C8H12Br2O (P-1): theory against experiment

Volume. Calculations give 9.42 Å³/atom with r²SCAN+rVV10. Experiment gives 10.12 Å³/atom (293 K, diffraction).